Computed values

| Crystal | Symmetry | Theory | E$_{f}$ [eV/atom] | experiment |
|---|---|---|---|---|
| NbV3O8 | Cmmm | DFT-HSE06 | -2.67 | - |
| CoNdSi | P4/nmm | DFT-r2SCAN | -0.65 | - |
| N$_{8}$H$_{32}$GeTe$_{3}$Br$_{24}$ | Pm$\bar{3}$m | HSE06+D3 | -0.56 | - |
| Ti$_{4}$As$_{3}$ | I$\bar{4}$3d | DFT-r2SCAN | -0.99 | - |
| PrCoB | P4/nmm | r2SCAN+rVV10 | -0.36 | - |
| CdI2-type PdTe$_{2}$ | - | optB86b-vdW | -0.33 | formation enthalpy = -75.75 kJ/mol (298.15 K, solution calorimetry) |
| CaThNb2O8 | C2 | DFT-r2SCAN | -3.39 | - |
| γ-AlLiO$_{2}$ | - | r2SCAN+rVV10 | -2.98 | formation enthalpy = -1190 kJ/mol (298 K, Kubaschewski's thermochemical tables) |
| HgKSb | P6$_{3}$/mmc | DFT-r2SCAN | -0.47 | - |
| ZrSrSi$_{2}$O$_{7}$ | P2$_{1}$/c | DFT-r2SCAN | -3.35 | - |
| rock-salt CaO | - | DFT-r2SCAN | -3.22 | formation enthalpy = -635 kJ/mol, or -3.29 eV/atom (298 K, Kubaschewski thermochemical tables) |
| Sr$_{3}$BaO$_{4}$ | Pm$\bar{3}$m | DFT-r2SCAN | -2.89 | - |